{"formula": "zincblende NbN", "xc": "GGA-PBEsol", "volume [Å³/atom]": 13.1, "observed": "NbN (Fm-3m): volume = 10.50 Å³/atom (diffraction)"}